First-principles data

Formula  Symmetry  System  Method  Remark  Result  experiment
B2 ruthenium aluminide  -  -  DFT (LDA)  without LO-TO splitting  highest Γ-point phonon frequency 326 cm⁻¹  -
BiLi$_6$RbO$_6$  R$\bar{3}$m  -  DFT-PBE  -  B$_0$ 79 GPa  -
TaMn3Zn4  Cmmm  +0.75% biaxial strain in the (100) plane  PET-OMat-S (machine-learned potential)  -  cell volume per atom 14.2 Å^3/atom  -
MoSe2  -  sheet  RPBE  -  mean in-plane stiffness (2D Young's modulus) 93.28 N/m  -
CuCo  Pmmn  same cell size and shape as PtCu  TPSS  -  magnetic moment per atom 0.87 μB/atom  -
MnFe2Ni2  P4/mmm  -  DFT-PBE  doubtful  density of states within about 0.2 eV of the Fermi energy 1.015 states/eV per atom; spin polarisation of the electronic states near the Fermi level 13.00 %; maximum atom-resolved spin moment 2.628 μB  -
RbKAu₂  Fm3̄m, no. 225  -  DFT (r2SCAN)  -  cell volume per atom 32.5 Å^3/atom  -
B20 RuGe  P2$_1$3  -2% uniaxial deformation along [110]  HSE06@PBE  doubtful: the gap is so narrow that the bands may be crossed or inverted  calculated E$_g$ 0.10 eV  unstrained RuGe (B20 cubic, P213): band gap = 0.15 eV (ceramic, electrical resistivity)
ZnPb  Pmma  -  vdW-DF-cx  -  density of states within about 0.2 eV of the Fermi energy 0.422 states/eV per atom; Fermi velocity averaged over the Fermi surface 10.62 10⁵ m/s  -
GaSc$_4$N$_5$  R$\bar{3}$m  -  PBE+rVV10L  -  electron band mass 0.30 m0  -
VNb$_3$C$_2$  P3m1  -  PET-OMat-S (machine-learned potential)  -  frequency of the lowest Γ-point optical mode (negative values denote imaginary frequencies) 62.56 cm⁻¹  -
B$_2$NP  R3m  -  GFN1-xTB (tight binding)  -  calculated E$_g$ 1.30 eV  -
AlPd  Pnma  -  DFT (r2SCAN)  -  density of states within about 0.2 eV of the Fermi energy 0.250 states/eV per atom  -
Ni2AgTe4  Fd-3m  -  PET-OMat-S (machine-learned potential)  -  longitudinal wave velocity of the polycrystalline aggregate 3.498 km s⁻¹; transverse wave speed c$_T$ in a polycrystalline solid 1.647 km s⁻¹; Debye temperature derived from elastic moduli 189.6 K  -
K2TeOF4  Cmcm  at 1.5 GPa  DFT (r2SCAN)  doubtful  direction-averaged hole mass m$_h$ (harmonic mean) 6.098 m0  -
MnSe (manganese selenide)  R$\bar{3}$m  -  DFT-PBE  -  cell volume per atom 19.7 Å^3/atom  MnSe (P63mc): volume = 24.70 Å³/atom (diffraction)